DFT results

Compound & Space group & Case & Functional & Volume [Å³/atom] & measured \\
\hline
ordered Mg₀.₄Cd₀.₆Se₀.₂Te₀.₈ & R3m & +0.8% biaxial strain in the (10-10) plane & DFT (PBEsol) & 32.7 & - \\
AsMgPSi & Cc & - & r2SCAN meta-GGA & 22.1 & - \\
Sc4S4TeSe & C2/m & - & PET-MAD-S 1.6 (machine-learned potential) & 24.1 & - \\
monoclinic scandium sesquioxide & - & -0.75% uniaxial strain along [001] & PET-OMAD-S (machine-learned potential) & 10.9 & unstrained Sc2O3 (Ia-3): volume = 11.89 Å³/atom (296 K, diffraction) \\
TaS₂ (tantalum disulphide) & R3̄m & - & r2SCAN+rVV10 & 19.9 & TaS2 (Fmm2): volume = 35.06 Å³/atom (diffraction) \\
Sr₂SiO₄ (distrontium silicate) & I4/mmm & - & DFT (PBEsol) & 11.9 & - \\
AuCCrLu₂ & P4/mmm & at 4 GPa & r2SCAN meta-GGA & 17.3 & - \\
AuCoS₂ & R3̄m & - & SevenNet-l3i5 (machine-learned potential) & 17.3 & - \\
VTaP2 & Pmc21 & - & DFT-LDA & 14.1 & - \\
Ruddlesden-Popper Sr2TiO4 & I4/mmm & +0.5% biaxial strain in the (110) plane & HSE06 hybrid DFT & 13.6 & unstrained Sr2TiO4 (I4/mmm): volume = 13.58 Å³/atom (diffraction) \\
ordered Ga₀.₅Al₀.₅As₀.₅Sb₀.₅ & Pmm2 & -2.4% biaxial strain in the (001) plane & MACE-MPA-0 (machine-learned potential) & 25.9 & - \\
Ge3Si & P3m1 & - & TM & 21.5 & - \\
Sn5S2Se2Te & R3m & - & r2SCAN meta-GGA & 27.7 & - \\
Al₂PtTi & P4/mmm & - & r2SCAN meta-GGA & 15.0 & - \\
Ba₃Hf₂O₇ & I4/mmm & - & r2SCAN meta-GGA & 15.8 & - \\
rock-salt magnesium selenide & - & - & DFT-LDA & 19.6 & - \\
OZr₃ & R3̄c & - & BEEF-vdW & 18.2 & volume = 17.83 Å³/atom (diffraction) \\
CNSn₂Zr₄ & P3̄m1 & - & optB88-vdW & 17.8 & - \\
AlBP₂ & Pmn2₁ & +2.4% uniaxial strain along [001] & DFT (PBEsol) & 15.8 & - \\
CaZnGe & P63/mmc & - & r2SCAN meta-GGA & 21.6 & - \\
TiAuAl2 & P4/mmm & - & MACE-MPA-0 (machine-learned potential) & 15.7 & - \\
BrCdCl₂I₃IrRb & P1 & - & HSE06 hybrid DFT & 36.8 & - \\
ordered Li₀.₅Na₀.₅GaS₂ & I4̄ & - & WC & 21.8 & - \\
Al₃As₂P & P6₃mc & - & DFT (PBEsol) & 22.0 & - \\
In₄LiPd₂Sr & Immm & - & PET-OMat-S (machine-learned potential) & 23.0 & - \\
Ge₄Pb₃Si & Amm2 & - & r2SCAN+rVV10+SOC & 28.4 & - \\
dhcp Pd & P63/mmc & - & EAM (force field) & 14.7 & Pd (Fm-3m): volume = 14.75 Å³/atom (diffraction) \\
Ag₂BaSi₂ & I4/mmm & - & HSE06 hybrid DFT & 21.8 & - \\
BaTa₂O₆ (barium metatantalate) & P3̄1m & - & SevenNet-l3i5 (machine-learned potential) & 16.1 & - \\
STeW & R3m & - & rev-vdW-DF2 & 22.2 & - \\
ordered Cd₀.₂₅Mg₀.₇₅Se₀.₇₅Te₀.₂₅ & R3m & - & DFT (PBEsol) & 28.2 & - \\
ScHf2NbO8 & I-4 & - & MACE-MPA-0 (machine-learned potential) & 11.2 & - \\